DFT results

monoclinic W₂CuTmO₈ (P2/c) / DFT (r2SCAN) (remark: 4f moments left out) / total magnetic moment per atom: 0.00 μB per atom
orthorhombic ZrHf₂N₄ (Pnma) / hybrid DFT (HSE06) / calculated bandgap: 0.58 eV
rhombohedral Co₄ThPr (R3m) / DFT (r2SCAN) / ΔEf: 0.04 eV/atom
rhombohedral InScS₂ (R3̄m) / hybrid DFT (HSE06) / calculated minimum direct band gap: 2.17 eV / mass density: 4.08 g/cm³
Mg3WN4 (Pmn21), (010) surface / HSE06, as a correction to r2SCAN / EA (HSE06): 0.77 eV / HSE06 ionization potential of the most stable surface: 5.62 eV
monoclinic NbZr₄Ca₇O₁₆ (Cm) / DFT (r2SCAN) / calculated bandgap: 0.84 eV
rhombohedral Ba₅OS₄ (R3̄m) / DFT (r2SCAN) / cell volume per atom: 30.4 Å³ per atom
rhombohedral BiSiTe₃ (R3̄) / HSE06+D3 / ΔEf: -0.20 eV/atom
α-AlLiO₂ / hybrid DFT (HSE06) / ΔEf: -2.84 eV/atom; vs experimental value: AlLiO2 (P41212): formation enthalpy = -1190 kJ/mol, or -3.08 eV/atom (298 K, Kubaschewski's thermochemical tables)
orthorhombic NiCaSi₂ (Cmcm), neutral Ni-site vacancy, Ni-rich / DFT (r2SCAN) / E_f: 2.02 eV
trigonal ZnCuLaP₂ (P3m1) / the study of doping limits (r2SCAN, against HSE06's band edges) / n-type Fermi-level limit below EC: -0.134 eV / p-type pinning level E_pin − E_VBM: 0.04 eV
cubic Al₂Ta₃N (P4₁32), (100) surface / r2SCAN+rVV10 / surface formation energy: 2.89 J m⁻²
tetragonal Ta₂CN (P4/mmm) / DFT (r2SCAN) / cell volume per atom: 10.8 Å³ per atom
orthorhombic CoMgSi₂ (Cmcm) / DFT (r2SCAN) / B0: 120 GPa
orthorhombic FeMnB (Ima2) / DFT (r2SCAN) / cell volume per atom: 9.4 Å³ per atom
triclinic V₁₁NiO₁₈ (P1) / DFT (r2SCAN) (remark: the magnetic order is undecided) / total magnetic moment per atom: 0.63 μB per atom